{"compound": "FeRhPdZn", "space_group": "F-43m", "system": "(110) surface, 6.3 Å film", "method": "HSE06", "calculated band gap Eg [eV]": 0.00}
{"compound": "scheelite-type zirconium germanate", "system": "(101) slab, 13.3 Å film", "method": "GGA-PBEsol", "calculated band gap Eg [eV]": 3.41}
{"compound": "KRb4AuO2Te", "space_group": "P4/mmm, tetragonal", "method": "r²SCAN", "calculated band gap Eg [eV]": 1.45}
{"compound": "CoAsS", "space_group": "Pmn21", "system": "(010) surface, 13.6 Å film", "method": "GGA-PBEsol", "calculated band gap Eg [eV]": 0.00, "experiment": "bulk CoAsS (cobaltite, Pca21): band gap = 0.5 eV"}
{"compound": "Zr4Cu4AlGa3", "space_group": "P-43m", "method": "r²SCAN+SOC", "calculated band gap Eg [eV]": 0.00}
{"compound": "Y2RhGa3", "system": "(10-10) film, about 14 Å thick (on the ordered crystal's own axes), with Pb for the outermost Ga", "method": "HSEsol", "calculated band gap Eg [eV]": 0.00}
{"compound": "InGaAlAs3", "space_group": "P3m1, trigonal", "system": "(11-20) slab, 8.2 Å film", "method": "GGA-PBEsol", "calculated band gap Eg [eV]": 1.04}
{"compound": "zinc orthoarsenite", "space_group": "P21/c, monoclinic", "method": "HSE06", "calculated band gap Eg [eV]": 5.14}
{"compound": "zinc cyanamide", "space_group": "R-3m, rhombohedral", "method": "mBEEF", "calculated band gap Eg [eV]": 2.73, "experiment": "ZnCN2 (I-42d): band gap = 4.32 eV (indirect gap)"}
{"compound": "Cr2Rh3Zn", "space_group": "P4/mmm, tetragonal", "system": "(101) slab, 8.5 Å film", "method": "HSE06", "calculated band gap Eg [eV]": 0.00}
{"compound": "copper zinc silicon sulfide", "space_group": "Pmn21, orthorhombic", "method": "HSE12s", "calculated band gap Eg [eV]": 2.91, "experiment": "band gap = 2.97 eV (wurtz-stannite, 300 K, indirect)"}
{"compound": "ScRuNiZn", "space_group": "F-43m, cubic", "system": "(110) slab, 8.6 Å film", "method": "r²SCAN", "calculated band gap Eg [eV]": 0.00}